{"formula": "Pt5InPb", "sg": "P4/mmm", "case": "neutral Pb vacancy, 28-atom cell", "xc": "GGA-PBE", "remark": "doubtful", "near-Fermi-level density of states (DOS, window half-width ≈ 0.4 eV) [states/eV per atom]": 0.686}
{"formula": "cesium tin iodide (Cs2SnI6)", "sg": "No. 225", "case": "(111) facet, film 20.9 angstroms in thickness", "xc": "GGA-PBE", "IP [eV]": 5.7, "lab value": "Cs2SnI6 (Fm-3m): ionisation energy 5.94 eV (powder, 300 K, UPS)"}
{"formula": "lanthanum copper cobalt germanide (LaCuCoGe2)", "sg": "No. 119", "case": "(100) facet, film 6.2 angstroms in thickness", "xc": "PET-OMat-S (machine-learned potential)", "E_surf [J/m²]": 1.2}
{"formula": "Hf2ZrS2Se4", "sg": "No. 8", "case": "2D sheet, 1-layer", "xc": "PBE+D3(BJ)", "IP [eV]": 5.6}
{"formula": "Si2CGe", "sg": "Cm", "case": "neutral Si vacancy (site 1 of 6), 36-atom cell, from the pure elements", "xc": "PBE+D3(BJ)", "remark": "doubtful: it includes the strain energy of another functional's geometry", "ΔEf [eV]": 0.0}
{"formula": "In4Se3S", "sg": "Cm", "xc": "r²SCAN+D3(BJ)", "volume per atom [A^3/atom]": 29}
{"formula": "orthorhombic NiGe", "sg": "No. 62", "case": "(001) facet, film 8.6 angstroms in thickness", "xc": "GGA-PBE", "remark": "doubtful: it includes the strain energy of another functional's geometry", "E_surf [J/m²]": 1.4}
{"formula": "rammelsbergite (NiAs2)", "case": "(100) facet, film 7.1 angstroms in thickness", "xc": "GGA-PBEsol", "E_surf [J/m²]": 1.5}
{"formula": "zirconium titanium sulfide (ZrTiS2)", "sg": "No. 99", "case": "(110) facet, film 7.4 angstroms in thickness", "xc": "GGA-PBEsol", "near-Fermi-level density of states (DOS, window half-width ≈ 0.2 eV) [states/eV per atom]": 0.750}
{"formula": "tantalum oxide (Ta2O5)", "sg": "No. 65", "case": "(100) facet, film 9.7 angstroms in thickness", "xc": "r2SCAN meta-GGA", "E_surf [J/m²]": 0.9}
{"formula": "C40 TaSi2", "sg": "No. 181", "case": "(0001) facet, film 4.4 angstroms in thickness", "xc": "GGA-PBE", "near-Fermi-level density of states (DOS, window half-width ≈ 0.2 eV) [states/eV per atom]": 0.584}
{"formula": "MnP-type PdSn", "case": "(010) facet, film 5.9 angstroms in thickness", "xc": "GGA-PBE", "near-Fermi-level density of states (DOS, window half-width ≈ 0.4 eV) [states/eV per atom]": 0.483}
{"formula": "Bi3SbTe6", "case": "neutral Te vacancy (VTe) (site 5 of 6) in a sheet, 20-site supercell", "xc": "HSE03", "remark": "doubtful", "IP [eV]": 4.8}
{"formula": "hafnium tantalum oxide (HfTa3O8)", "sg": "No. 47", "xc": "MACE-MPA-0 (machine-learned potential)", "volume per atom [A^3/atom]": 12}
{"formula": "aluminum selenide (AlSe)", "sg": "No. 12", "case": "2D sheet, 1-layer", "xc": "r²SCAN+D3(BJ)", "electron affinity [eV]": 3.4}
{"formula": "1T-TiSe2", "sg": "P-3m1", "xc": "DFT-LDA", "near-Fermi-level density of states (DOS, window half-width ≈ 0.2 eV) [states/eV per atom]": 0.322, "⟨vF⟩ [10⁵ m/s]": 3.900}
{"formula": "tin germanide (SnGe)", "sg": "No. 51", "case": "neutral Sn vacancy (VSn), 32-atom simulation cell, Ge-rich chemical potentials", "xc": "MS2", "remark": "doubtful: it includes the strain energy of another functional's geometry", "ΔEf [eV]": 1.9}
{"formula": "magnesium zinc oxide (MgZn2O3)", "sg": "No. 44", "case": "(010) facet, film 19.4 angstroms in thickness", "xc": "r2SCAN meta-GGA", "electron affinity [eV]": 4.3}
{"formula": "K2ClBr", "sg": "R-3m", "case": "(10-10) surface, 5.1 Å film", "xc": "DFT-LDA", "IP [eV]": 5.7}
{"formula": "intermetallic Mg5Hg3", "sg": "No. 193", "xc": "PW91", "near-Fermi-level density of states (DOS, window half-width ≈ 0.4 eV) [states/eV per atom]": 0.311}
{"formula": "hafnium titanium nitride (Hf3TiN4)", "sg": "No. 2", "case": "Mo substituting for Hf (MoHf) (site 2 of 2), +1.5% biaxial strain in the (010) plane (cubic {110}), 1 in 12 substituted", "xc": "GGA-PBE", "near-Fermi-level density of states (DOS, window half-width ≈ 0.4 eV) [states/eV per atom]": 0.385}
{"formula": "intermetallic MoPtNi", "sg": "No. 44", "case": "neutral Mo on the Ni site (MoNi), 27-site supercell", "xc": "GGA-PBEsol", "average displacement of first-nearest-neighbor atoms away from the defect site [Å]": 0.016, "maximum change in position of a host atom [Å]": 0.047}
{"formula": "cubic Na3SbSe4", "case": "(001) facet, film 7.4 angstroms in thickness", "xc": "GGA-PBEsol", "calculated min. direct gap [eV]": 1.593}
{"formula": "hafnium titanium oxide (HfTiO4)", "sg": "No. 31", "xc": "PBE0", "calculated largest spacing between adjacent energy levels near the Fermi level [eV]": 5.819, "calculated HOMO-LUMO gap [eV]": 5.819, "lab value": "HfTiO4 (orthorhombic, Pbcn): optical gap 3.42 eV (nanostructure, nanocrystalline sputtered film, allowed indirect transition, optical transmission)"}